{"formula": "ZrSnO4", "sg": "I4_1md", "xc": "r2SCAN meta-GGA", "remark": "without LO-TO splitting", "maximum zone-center phonon frequency (no LO-TO splitting) [1/cm]": 772}
{"formula": "ScGeSbSe4", "sg": "R3m", "xc": "rVV10", "remark": "without LO-TO splitting", "maximum zone-center phonon frequency (no LO-TO splitting) [1/cm]": 256}
{"formula": "CeCuGe", "sg": "P63/mmc", "case": "-0.8% biaxial strain in the (0001) plane", "experiment": "unstrained CeCuGe (P63/mmc): saturation moment per atom 0.4 μB (powder, 4.2 K, magnetization to 35 T extrapolated to zero field)", "xc": "r2SCAN-L", "magnetic moment per atom [μB per atom]": 0.34}
{"formula": "PtAlSi", "sg": "F-43m", "case": "at the lattice parameters of PtGaSi", "xc": "HSE06 hybrid DFT", "DOS near EF (about ±0.2 eV) [states/eV per atom]": 0.290, "⟨vF⟩ [10⁵ m/s]": 10.51}